First-principles data

According to r²SCAN+rVV10, Sc2Cd2O in P-3m1, no. 164 has a bulk modulus of 94 GPa.

At the r2SCAN level, Fe4AlSi3 in P4/mmm, no. 123 shows a shear modulus of 165 GPa and a Young's modulus of 408 GPa.

According to r2SCAN, Ba2TaO4 in P4/mmm has a shear modulus of 65 GPa and a Young's modulus of 168 GPa.

At the TASK level, hexagonal barium aluminate in P6_3, no. 173 shows a calculated band gap of 6.73 eV. In experiments on it, the optical gap is 6.5 eV (roughly, at 10 K, by ultraviolet excitation spectroscopy, on a powder).

At the r2SCAN level, BaTh2GeNb2O12 in C2/c, no. 15 shows a volume of 13.8 Å³ per atom.

At the r²SCAN+rVV10 level, CdIn3SnP5 in C222_1, no. 20 (temperature: 300) shows a lattice thermal conductivity along c at 300 K by the Boltzmann equation in r2SCAN of 26.14 W/(m K).

According to r2SCAN, Ga2GeO5 in P-1 has a magnetic moment of 0.00 μB per atom.

At the r²SCAN+rVV10 level, chalcopyrite-ordered InGaAs2(110) surface shows an ionization energy of 5.15 eV.